Calculated properties

formula & symmetry & case & functional & result & experimental value \\
\hline
BiSnO2Cl & I4mm, #107 & - & DD-r2SCANH & calculated smallest direct gap 2.818 eV & - \\
Ba5S4Se & C2/m & - & PBEsol & calculated smallest direct gap 2.074 eV & - \\
CaHfO3 & R-3 & - & HSE06 & calculated smallest direct gap 6.822 eV; energy relative to the Imma structure 0.840 meV/atom & - \\
AgSeO3 & P21/m & - & HSEsol & calculated smallest direct gap 2.546 eV; shear modulus (Hill average) 40.27 GPa; Young's modulus (Hill average) 104.2 GPa; Poisson's ratio (Hill average) 0.293; longitudinal speed of sound in a polycrystal 4.604 km/s; transverse speed of sound in a polycrystal 2.490 km/s & - \\
Ca6S5Se & C2/m, #12 & -1% uniaxial deformation along [100] & HISS & calculated smallest direct gap 4.411 eV & - \\
InS (indium(II) sulfide) & Pnnm, #58 & - & r2SCAN0 & calculated smallest direct gap 3.471 eV & smallest direct gap = 2.58 eV (orthorhombic, single crystal, 10 K, optical absorption) \\
CdPb4STe4 & R-3m, #166 & +2% uniaxial deformation along [1-100] & HSE06 & calculated smallest direct gap 1.072 eV; energy relative to the unstrained cell 1.568 meV/atom; uniaxial stress, positive in tension 0.760 GPa & - \\
fluorite-type SrCl2 & Fm-3m & - & GW (G0W0@PBE) & calculated smallest direct gap 8.019 eV & band gap = 7.5 eV (Cl K and L2) \\
SnHgCs2Se4 & I-4, #82 & - & DD-r2SCANH & calculated smallest direct gap 2.247 eV & - \\
YLiSe2 & I41/amd, #141 & in the LiYS2 lattice & r2SCANh & calculated smallest direct gap 2.261 eV & - \\
BaV2O6 (barium metavanadate) & Pbam, #55 & in the BaNb2O6 lattice & N12 & calculated smallest direct gap 1.658 eV & - \\
ZnPb2SeS2 & C2/c, #15 & in the Pb2SnSeS2 lattice & HSE06 & calculated smallest direct gap 1.217 eV & - \\
BaHBrCl & Pm & at 4 GPa & HSE06 & calculated smallest direct gap 6.431 eV & - \\
Al4P3As & P-4m2, #115 & +0.8% uniaxial deformation along [100] & HSE06 & calculated smallest direct gap 2.158 eV & - \\
AlNbO4 (aluminum orthoniobate) & Pnc2, #30 & - & HSE06 & calculated smallest direct gap 4.883 eV & - \\
Pb2HgSn3Se6 & C2/m & -2% uniaxial strain along [010] & vdW-DF-cx & calculated smallest direct gap 0.444 eV & - \\
chalcopyrite CuInS2 & I-42d & +1.5% biaxial strain in the (001) plane & HSE06 & calculated smallest direct gap 1.171 eV & unstrained CuInS2 (chalcopyrite, I-42d): band gap = 1.53 eV (300 K) \\
ZnCd3S4 & Amm2, #38 & - & LDA & calculated smallest direct gap 1.271 eV & - \\
3R-molybdenum(IV) selenide & - & uniaxially strained by +1.5% along [11-20], zero transverse strain & r2SCAN+D3(BJ) & calculated smallest direct gap 1.484 eV & unstrained MoSe2 (2H, P63/mmc): smallest direct gap = 1.6 eV \\
SiSSe & C2/m, #12 & biaxially strained by -1.5% in the (001) plane & HSE06+D3 & calculated smallest direct gap 3.764 eV; energy relative to the unstrained cell 2.664 meV/atom; mean in-plane stress, positive in tension -0.976 GPa & - \\
LaTeF & P-6m2, #187 & - & TASK & calculated smallest direct gap 1.650 eV & - \\
Ba2TlVO6 & Fm-3m & - & PBE0 & calculated smallest direct gap 3.670 eV & - \\
LaAgTe2 & R-3m, #166 & - & DD-RSH-CAM & calculated smallest direct gap 2.391 eV & - \\
SiGeO4 & P1, #1 & at 4 gigapascals & DD-PBE0+SOC & calculated smallest direct gap 8.629 eV & - \\
Pt2HfS6 & C2/m, #12 & - & HISS & calculated smallest direct gap 2.605 eV & - \\
Zn5Se3Te2 & C2/m, #12 & in the Sn5Se3Te2 lattice & HSEsol & calculated smallest direct gap 1.232 eV & - \\
AlInSc3N5 & I4mm, #107 & - & SCAN & calculated smallest direct gap 0.748 eV & - \\
W2Se3Te & P3m1, #156 & under biaxial strain of +3% in the (0001) plane, other dimensions fixed & r2SCAN+rVV10 & calculated smallest direct gap 0.816 eV & - \\
Ag3Cd2BiO6 & C2/m & -3% biaxial strain in the (010) plane, other dimensions held & HSE12 & calculated smallest direct gap 1.481 eV; energy relative to the unstrained cell 27.49 meV/atom; mean in-plane stress, positive in tension -10.09 GPa & - \\
SiGe3 & R3m, #160 & - & AK13 & calculated smallest direct gap 1.217 eV & - \\
ScBa2O3F & P4/nmm, #129 & uniaxially strained by -2.4% along [001], zero transverse strain & PBEsol & calculated smallest direct gap 3.802 eV & - \\
MgTiSe3 & R-3 & on the lattice of MgSiSe3 & GLLB-SC & calculated smallest direct gap 1.279 eV & - \\